Computed values

ZnSnSb2 [I-42d]; hybrid DFT (HSE06); mean atomic volume: 32 Å^3/atom
orthorhombic cesium tribromide (CsBr₃) [Pnma, orthorhombic], no spin; r²SCAN+rVV10; mean atomic volume: 38 Å^3/atom
orthorhombic MgN₂Ti [Pmmn, orthorhombic]; DFT (r2SCAN); mean atomic volume: 12 Å^3/atom
monoclinic CrIS₄Sb₂ [C2/m, monoclinic]; r²SCAN+rVV10; mean atomic volume: 24 Å^3/atom
orthorhombic CuLaMgSe₃ [Cmcm, orthorhombic]; r²SCAN+rVV10; mean atomic volume: 22 Å^3/atom
monoclinic Cu₂Ga₂SSe₃ [C2, monoclinic]; r²SCAN+rVV10; mean atomic volume: 21 Å^3/atom
YZrTaO6 [Cc]; DFT (r2SCAN); mean atomic volume: 12 Å^3/atom
monoclinic Ac₂HfMgO₆ [P2₁/c, monoclinic]; hybrid DFT (HSE06); mean atomic volume: 14 Å^3/atom
tetragonal Ba₂LiNpO₆ [I4/m, tetragonal]; DFT (r2SCAN); mean atomic volume: 15 Å^3/atom
cubic GeLi₃ [Fm3̄m, cubic]; DFT (r2SCAN); mean atomic volume: 15 Å^3/atom
trigonal MgMoN₄Sr₂ [P3₁21, trigonal]; DFT (PBEsol); mean atomic volume: 16 Å^3/atom
orthorhombic B₃CrNiW₂ [Cmcm, orthorhombic]; r²SCAN+rVV10; mean atomic volume: 10 Å^3/atom
hexagonal BaS₃Si [P6₃/mmc, hexagonal]; DFT (r2SCAN); mean atomic volume: 22 Å^3/atom
tetragonal Al₈Cu₃Pb₂Tl₂ [I4/mmm, tetragonal]; DFT (r2SCAN); mean atomic volume: 21 Å^3/atom
SrCaCu4As4 [P4mm]; DFT (r2SCAN); mean atomic volume: 18 Å^3/atom
β-bismuth arsenate; DFT (r2SCAN); mean atomic volume: 13 Å^3/atom; vs observed: volume = 12.58 Å³/atom (diffraction)
ZnInGaSe4 [I-4]; r²SCAN+rVV10; mean atomic volume: 25 Å^3/atom
tetragonal Cl₄CuGa [P4̄2c, tetragonal]; HSE06+D3; mean atomic volume: 24 Å^3/atom; vs observed: volume = 24.90 Å³/atom (288 K, diffraction)
monoclinic Ca₂Cu₃Ga [Cm, monoclinic]; DFT (r2SCAN); mean atomic volume: 19 Å^3/atom
monoclinic B₃HgLiO₆ [P2₁/c, monoclinic]; DFT (r2SCAN); mean atomic volume: 11 Å^3/atom
monoclinic scandium carbodiimide (Sc₂(CN₂)₃) [C2/m, monoclinic]; DFT (r2SCAN); mean atomic volume: 14 Å^3/atom
tetragonal Au₂Cl₄Pd [I4/m, tetragonal]; r²SCAN+rVV10; mean atomic volume: 27 Å^3/atom
tetragonal Mg₂S₄Sn [I4̄, tetragonal]; DFT (r2SCAN); mean atomic volume: 25 Å^3/atom
trigonal S₄Sc₅ [P3̄m1, trigonal]; DFT (PBEsol); mean atomic volume: 18 Å^3/atom
Ag2CdTeI2 [Pmn21]; r²SCAN+rVV10; mean atomic volume: 35 Å^3/atom
hexagonal MoSeTe [P6₃mc, hexagonal]; HSE06+D3; mean atomic volume: 21 Å^3/atom
tetragonal Cu₂PSiTi₂ [P4mm, tetragonal]; DFT (PBEsol); mean atomic volume: 13 Å^3/atom
trigonal CsLiO₈Re₂ [P3̄, trigonal]; r²SCAN+rVV10; mean atomic volume: 17 Å^3/atom
orthorhombic Cl₂InS₂Sc [Pmmn, orthorhombic]; DFT (r2SCAN); mean atomic volume: 25 Å^3/atom
orthorhombic CaCoO₃ [Cmcm, orthorhombic]; DFT (r2SCAN); mean atomic volume: 10 Å^3/atom
Ga2GeI2 [P3m1]; r²SCAN+rVV10; mean atomic volume: 31 Å^3/atom
CaIr2Ge2 [I4/mmm]; r²SCAN+rVV10; mean atomic volume: 18 Å^3/atom